{"formula": "tetragonal Ti5Te4", "sg": "I4/m, #87", "case": "P = 4 GPa", "xc": "r2SCAN+rVV10", "density of states within about 0.2 eV of the Fermi energy [states/eV per atom]": 0.665}
{"formula": "hexagonal tungsten disulfide (WS2)", "sg": "P6_3/mmc, #194", "case": "uniaxially strained by +3% along [11-20]", "xc": "PET-MAD-S 1.6+D3(BJ) (machine-learned potential)", "volume per atom [Å3/atom]": 18.3, "lab value": "unstrained WS2 (P63/mmc): volume 17.68 Å³/atom (diffraction)"}
{"formula": "AsGa3N4", "sg": "P3m1", "case": "on the lattice of InGa3N4", "xc": "PET-OMat-S (machine-learned potential)", "remark": "without LO-TO splitting", "ω_max(Γ) [cm⁻¹]": 623}
{"formula": "hexagonal CaZn2", "sg": "P6/mmm, #191", "case": "(0001) in-plane biaxial strain of -1%", "xc": "DFT (r2SCAN)", "remark": "doubtful", "strain-induced change in total energy [meV atom⁻¹]": 1.068}
{"formula": "monoclinic ZrTi3O8", "sg": "Cm, #8", "case": "P = 5 GPa", "xc": "CHGNet 0.3.0 (machine-learned potential)", "volume per atom [Å3/atom]": 12.6}
{"formula": "monoclinic GeSi3O8", "sg": "C2/m, #12", "case": "uniaxially strained by +1% along [001]", "xc": "DFT-PBEsol", "distance from Ge to its farthest first-shell neighbor [Å]": 1.910, "average Poisson strain [%]": -0.297}
{"formula": "orthorhombic In2AlP2Sb", "sg": "Imm2, #44", "case": "(001) in-plane biaxial strain of -2%", "xc": "PBE0", "theoretical smallest direct gap [eV]": 1.772}
{"formula": "aluminum nitride (AlN)", "case": "uniaxially strained by +1.6% along [0001]", "xc": "GW (G0W0 from PBE)", "theoretical smallest direct gap [eV]": 5.515, "lab value": "unstrained AlN (P63mc): band gap 6.28 eV"}
{"formula": "monoclinic GeCSi6", "sg": "Pm, #6", "case": "(001) in-plane biaxial strain of -1.5%", "xc": "revPBE", "theoretical energy band gap [eV]": 0.00}
{"formula": "tetragonal Fe13Mn3", "sg": "P4/mmm, #123", "xc": "PET-OMat-S (machine-learned potential)", "bulk modulus B [GPa]": 151}
{"formula": "trigonal mercury selenide (HgSe)", "sg": "P3_221, #154", "xc": "PET-OMAD-S (machine-learned potential)", "volume per atom [Å3/atom]": 25.3, "lab value": "HgSe (F-43m): volume 28.07 Å³/atom (diffraction)"}
{"formula": "Ru", "sg": "Fm-3m", "xc": "DFT-PBEsol", "lattice constant a [Å]": 3.769, "density [g/cm³]": 12.54, "average nearest-neighbour interatomic distance [Å]": 2.665, "lab value": "Ru (hcp, P63/mmc): density 12.37 g/cm³"}
{"formula": "trigonal CrMoC", "sg": "P3m1, #156", "xc": "DFT-PBE", "density [g/cm³]": 7.875, "average nearest-neighbour interatomic distance [Å]": 2.018, "lattice constant a [Å]": 2.953, "unit-cell edge length c [Å]": 4.465, "average of the 3 shortest interatomic distances from the Cr site [Å]": 1.970}
{"formula": "P-gold(I) bromide", "xc": "rev-vdW-DF2", "arithmetic mean of the Voigt and Reuss shear moduli [GPa]": 7.43, "modulus of elasticity (Hill average) [GPa]": 19.58, "C11 [GPa]": 28.05, "C12 [GPa]": 18.61, "C13 [GPa]": 12.99}
{"formula": "rhombohedral InSc2AlO6", "sg": "R3, #146", "case": "(0001) in-plane biaxial strain of +1%", "xc": "hybrid DFT (HSE06)", "remark": "doubtful: it includes the strain energy of another functional's geometry", "strain-induced change in total energy [meV atom⁻¹]": -3.458}
{"formula": "Cd3Mg5", "sg": "Pmm2", "xc": "DFT-PBEsol", "density of states within about 0.2 eV of the Fermi energy [states/eV per atom]": 0.333}
{"formula": "tetragonal ZrHfO4", "sg": "P-4m2, #115", "case": "under biaxial strain of +2% in the (001) plane, other dimensions fixed", "xc": "PET-MAD-S 1.6 (machine-learned potential)", "remark": "without LO-TO splitting", "ω_max(Γ) [cm⁻¹]": 629}
{"formula": "NdMn2Si2", "sg": "I4/mmm", "xc": "LAK", "net magnetization [Bohr magnetons per atom]": 1.52, "lab value": "saturation moment per atom 1.03 μB (ThCr2Si2 type, powder, 4.2 K, at 20 kOe, Faraday method)"}
{"formula": "wurtzite GaN", "sg": "P63mc", "case": "-3% biaxial strain in the (11-20) plane", "xc": "DFT-PBE", "remark": "without LO-TO splitting", "ω_max(Γ) [cm⁻¹]": 699, "lab value": "unstrained GaN (P63mc): highest zone-centre phonon 692 cm⁻¹ (300 K, inelastic x-ray scattering)"}
{"formula": "lead iodide (PbI2)", "case": "nanosheet", "xc": "PET-OMat-S+D3(BJ) (machine-learned potential)", "average in-plane Young's modulus Y_2D [N/m]": 13.48}
{"formula": "Sc2InAlN4", "sg": "C2/m", "case": "+2.4% uniaxial strain along [100], other dimensions held", "xc": "DFT-PBEsol", "theoretical smallest direct gap [eV]": 1.716}
{"formula": "SnGe4S3Te2", "sg": "R3m", "case": "-3% uniaxial strain along [1-100]", "xc": "rev-vdW-DF2", "average Poisson strain [%]": 1.165}
{"formula": "Ag2Cu2Al", "sg": "R3m", "case": "+3.6% uniaxial strain along [0001]", "xc": "DFT-PBE", "strain-induced change in total energy [meV atom⁻¹]": 6.806, "uniaxial stress (+ tensile, − compressive) [GPa]": 4.033}
{"formula": "monoclinic La2Y2N3F3", "sg": "Pm, #6", "case": "uniaxially strained by +1.6% along [001]", "xc": "HSE06@PBE", "theoretical smallest direct gap [eV]": 3.445}